LiAgPdCl6 (space group P42nm) by HSE => calculated Eg (direct) 1.14 eV, calculated band gap including spin-orbit coupling 1.11 eV
monoclinic C10H12IN5O3 (space group P2_1) by HSE => calculated Eg (direct) 4.33 eV, calculated band gap including spin-orbit coupling 4.29 eV, calculated SOC-corrected minimum direct gap 4.30 eV
Rb6Si10O23 (space group P-62m) by HSE => calculated Eg (direct) 5.94 eV, calculated band gap including spin-orbit coupling 5.76 eV
rhombohedral Cl6 Ir1 Rb1 (space group R-3m) by HSE => calculated Eg (direct) 1.24 eV
CsMn4As3 (space group P4/mmm) by HSE => calculated Eg (direct) 1.21 eV
β-TeO3 by HSE => calculated Eg (direct) 2.95 eV, calculated band gap including spin-orbit coupling 2.94 eV, calculated SOC-corrected minimum direct gap 2.95 eV [experiment: band gap = 3.25 eV (VF3-type rhombohedral (phase I, beta-TeO3), powder)]
monoclinic O6 Sn1 Sr2 Zr1 (space group P2_1/c) by HSE => calculated Eg (direct) 6.00 eV, calculated band gap including spin-orbit coupling 5.93 eV, calculated SOC-corrected minimum direct gap 6.01 eV
hexagonal O1 Sr1 (space group P6_3/mmc) by HSE => calculated Eg (direct) 4.00 eV, calculated band gap including spin-orbit coupling 4.00 eV [experiment: O1 Sr1 (Fm-3m): band gap = 5.8 eV; O1 Sr1 (NaCl structure, Fm-3m): smallest direct gap = 5.79 eV (2 K, at X)]
orthorhombic F6 In3 V1 (space group Pnnm) by HSE => calculated Eg (direct) 2.12 eV
B8 MgTe by GW (G0W0 from r²SCAN) => calculated Eg (direct) 3.40 eV, QP weight at the VBM 0.79, quasiparticle renormalization factor Z at the CBM 0.80, calculated band gap including spin-orbit coupling 1.84 eV, calculated SOC-corrected minimum direct gap 3.16 eV [experiment: MgTe (F-43m): band gap = 3.5 eV (quoted in the Experimental column of Table 1); MgTe (phase not stated): band gap = 3.49 eV]
chalcopyrite InGaSb2 by HSE => calculated Eg (direct) 0.57 eV, calculated band gap including spin-orbit coupling 0.32 eV, calculated SOC-corrected minimum direct gap 0.32 eV [experiment: Ga0.5In0.5Sb (alloy, F-43m): band gap = 0.43 eV]
rhombohedral Cl4 Mg1 Mn1 (space group R-3m) by r²SCAN+U+rVV10 => calculated Eg (direct) 4.76 eV